Simulation summary

Task: estimate the TM result for rock-salt InN [Fm-3m, no. 225] (uniaxially strained by +0.5% along [111]).
Answer: density of states within about 0.2 eV of the Fermi level 0.019 states/eV per atom, energy relative to the unstrained cell 0.226 meV/atom and uniaxial stress, positive in tension 1.399 GPa

Task: estimate the PBEsol result for Hg5SSeTe3 [R3m, no. 160] (uniaxially strained by -1% along [0001]) (remark: without LO-TO splitting).
Answer: highest zone-center phonon 242 cm⁻¹

Q: What does TASK give for As3CdMgPPbSi [P1, no. 1]?
A: The hole mass (harmonic mean over directions) is 0.209 m_e.

Task: estimate the PBE0 result for GaS6ScZn3 [R3m, no. 160].
Answer: computed band gap 1.32 eV

Q: What does LAK give for ordered MgSe0.5Te0.5 [R-3m, no. 166]?
A: The electron effective mass is 0.26 electron masses.

Task: estimate the HISS result for Li2HgSiTe4 [I-42m] (remark: doubtful).
Answer: hole mass (harmonic mean over directions) 0.387 m_e

Q: What does HSE06+D3(BJ) give for BiIn2LaTe6 [Cm, no. 8]?
A: The volume is 32.2 Å³ per atom.

Task: estimate the r2SCAN result for GaHf2N [P63/mmc, no. 194].
Answer: volume 15.4 Å³ per atom

Q: What does PBEsol give for GaHfTaZn [I-4m2, no. 119]?
A: The formation energy is -0.22 eV per atom.

Task: estimate the PBEsol result for AgCuTlInTe4 [I-4].
Answer: computed band gap 0.00 eV

Experiment gives CdSe (P63mc) a volume of 28.05 Å³/atom (diffraction).
Q: What does WC give for wurtzite CdSe [P63mc]?
A: The volume is 28.1 Å³ per atom.

Q: What does optPBE-vdW give for Cl3La2Y [C2/m, no. 12] (remark: doubtful: the reference from which the result counts may be unsound)?
A: The energy of mixing from YCl and LaCl in the R-3m structure is -16.81 meV/atom.

Task: estimate the rVV10 result for Ge2InScSe5 [P3m1, no. 156].
Answer: lowest optical phonon at the zone centre (negative if imaginary) 21.31 cm⁻¹

Task: estimate the PET-OMAD-S (machine-learned potential) result for CaCd2La [Fm-3m].
Answer: volume 28.2 Å³ per atom

Q: What does r2SCAN give for Ge2MgP4Zn [I-4, no. 82]?
A: The electron effective mass is 0.23 electron masses.

Q: What does rVV10 give for HfS5TeTiZr [P1, no. 1]?
A: The computed band gap is 0.34 eV.

Task: estimate the SCAN+rVV10 result for LaPdSb [F-43m, no. 216].
Answer: volume 25.8 Å³ per atom

Task: estimate the HSE06 result for CaCuFTe [P4/nmm, no. 129] (+1.5% biaxial strain in (001), no Poisson relaxation).
Answer: lowest optical phonon at the zone centre (negative if imaginary) 45.85 cm⁻¹

Task: estimate the PBEsol result for CMo2N2Zr [P3m1, no. 156].
Answer: bulk modulus 308 GPa

Task: estimate the SevenNet-0 (machine-learned potential) result for GeMn3 [P63/mmc, no. 194].
Answer: formation energy -0.08 eV per atom

Q: What does MS0 give for Al4PAs2Sb [R3m]?
A: The electron effective mass is 0.34 electron masses.

Task: estimate the r2SCAN result for MgO2 [Pa-3] (-3% biaxial strain in the (001) plane).
Answer: lowest optical phonon at the zone centre (negative if imaginary) 215.8 cm⁻¹

Q: What does MACE-MPA-0 (machine-learned potential) give for PdPt6Ti [P4/mmm, no. 123] ((001)-plane biaxial strain: +2%)?
A: The energy relative to the unstrained cell is 7.687 meV/atom and the mean in-plane stress, positive in tension is 3.778 GPa.

Q: What does r2SCAN+rVV10 give for ZrWSe2Te2 [P3m1]?
A: The density of states within about 0.2 eV of the Fermi level is 0.301 states/eV per atom.

Task: estimate the GW (G₀W₀@r2SCAN) result for Sr3SSe2 [Immm].
Answer: computed smallest direct gap 4.287 eV

Q: What does SCAN give for As2CSc2Y2 [I4/mmm, no. 139] (at the lattice parameters of Y2Sc2CSb2)?
A: The computed band gap is 0.00 eV.

Q: What does PBEsol give for Al2InP3 [Imm2, no. 44]?
A: The longest distance from In to its first shell of neighbours is 2.545 Å.

Task: estimate the PBEsol result for GaRhRuZr [F-43m, no. 216].
Answer: volume 15.1 Å³ per atom

Q: What does PET-MAD-S 1.6+D3(BJ) (machine-learned potential) give for Br6LuNa3 [R3, no. 146]?
A: The shear modulus (Hill average) is 8.96 GPa, the Young's modulus (Hill average) is 23.52 GPa, the elastic constant C11 is 30.93 GPa, the elastic constant C12 is 14.86 GPa, the elastic constant C13 is 16.33 GPa and the elastic constant C33 is 31.64 GPa.

Q: What does BLYP give for Cu2S2Se2SiZn [Fmm2, no. 42] (-3% biaxial strain in (001), no Poisson relaxation)?
A: The energy relative to the unstrained cell is 17.35 meV/atom and the mean in-plane stress, positive in tension is -4.512 GPa.

Q: What does PBEsol give for Ag2HfCl6 [R-3]?
A: The computed smallest direct gap is 2.961 eV.

Task: estimate the HSE06 result for Co2MoTa3 [Fmm2, no. 42] (remark: doubtful: it includes the strain energy of another functional's geometry).
Answer: formation energy 0.03 eV per atom